| formula | space group | case | method | remark | result | experimental value |
|---|---|---|---|---|---|---|
| ScBiFe2O6 | R3 | -3% biaxial strain in the (0001) plane | MACE-MPA-0 (machine-learned potential) | - | mean atomic volume 11.9 Å3/atom | - |
| Ge1 Si4 Sn1 | No. 44 | - | GFN1-xTB (tight binding) | without LO-TO splitting | ω_max(Γ) 459 1/cm | - |
| CuAu-I Al₀.₅Ga₀.₅As | - | - | PBE+D4 | without LO-TO splitting | ω_max(Γ) 374 1/cm | - |
| Co1 Fe2 Ni1 | No. 99 | uniaxial strain ∥ [100]: -0.75% | MACE-MPA-0 (machine-learned potential) | - | strain energy 0.338 meV/atom; longitudinal stress in uniaxial tension (+) or compression (−) -1.274 GPa | - |
| Cd2SSe | P3m1 | - | DFT (PBEsol) | doubtful | formation energy per atom -0.58 eV atom⁻¹ | - |
| O6 Sn1 Sr2 Zr1 | No. 127 | - | DFT-LDA | - | effective mass of electrons 0.38 m_0 | - |
| HfGeSi4N8 | Pm | - | DFT (PBEsol) | - | density ρ 4.806 g cm⁻³; mean NN distance 1.761 angstrom; lattice parameter a 7.856 angstrom; b 3.009 angstrom; lattice constant c 7.879 angstrom; lattice angle β of the conventional cell 118.1 ° | - |
| L11 PtCu | - | - | DFT (PBEsol) | - | computed VBM–CBM gap 0.00 eV | - |
| GeBiInS4 | I-4m2 | at 2 GPa | DFT (PBE) | - | mean atomic volume 23.1 Å3/atom | - |
| Sr2ZrHfO6 | P4/mmm | - | DFT (PBEsol) | - | formation energy per atom -3.59 eV atom⁻¹ | - |
| Bi1 Cr1 O6 V1 | No. 102 | - | PBE+U | - | magnetic moment per atom 0.00 μB/atom | - |
| Pb6 Se7 Sn1 | No. 148 | - | DFT (PBE) | - | min. optical phonon freq. at Γ (imag. as negative) 15.67 1/cm | - |
| Bi1 Ga1 In2 P2 | No. 156 | -1.5% biaxial strain parallel to (0001), zero out-of-plane strain | SevenNet-l3i5 (machine-learned potential) | - | strain energy 4.510 meV/atom; average in-plane stress (σxx + σyy)/2 (tensile > 0) -1.780 GPa | - |
| As2 Mg1 Si1 | No. 33 | - | HSE06@PBE | - | computed VBM–CBM gap 2.04 eV | As2 Mg1 Si1 (I-42d): band gap = 1.83 eV |
| VCoSi | F-43m | - | DFT (PBE) | - | min. optical phonon freq. at Γ (imag. as negative) 295.5 1/cm | - |
| Au1 Sb1 Sn2 | No. 164 | - | vdW-DF-cx | - | mean atomic volume 26.8 Å3/atom | - |
| TiMoN2 | C2/m | +1.6% biaxial strain in the (100) plane | r2SCAN meta-GGA | - | density of states N(E) averaged over approximately EF ± 0.4 eV 0.358 states/eV per atom; strain energy 10.10 meV/atom; average in-plane stress (σxx + σyy)/2 (tensile > 0) 10.39 GPa | - |
| Li2 Nb1 O7 Sr1 Ta1 | No. 63 | - | DFT (PBE) | - | harmonic mean of the directional hole effective masses 1.647 m_0 | - |
| rhombohedral LaAlO3 | R-3c | +3% biaxial strain in the (0001) plane, other dimensions held | r2SCAN meta-GGA | - | effective mass of electrons 1.03 m_0 | - |
| Co6 Ta1 W1 | No. 187 | - | DFT (PBE) | - | formation energy per atom -0.16 eV atom⁻¹ | - |
| LaRh2Ge2 | I4/mmm | on the lattice of LaNi2Ge2 | DFT (PBE) | - | density of states N(E) averaged over approximately EF ± 0.2 eV 0.646 states/eV per atom | - |
| Al4 La1 Ti1 | No. 191 | uniaxial strain ∥ [112̄0]: +3% | DFT (PBEsol) | without LO-TO splitting | ω_max(Γ) 367 1/cm | - |
| ordered Hf₀.₅Zr₀.₅O₂ | No. 7 | at 4 GPa | GLLB-SC | - | computed VBM–CBM gap 6.93 eV | - |
| Ge2 Si1 Zr1 | No. 115 | - | revPBE | - | formation energy per atom 0.32 eV atom⁻¹ | - |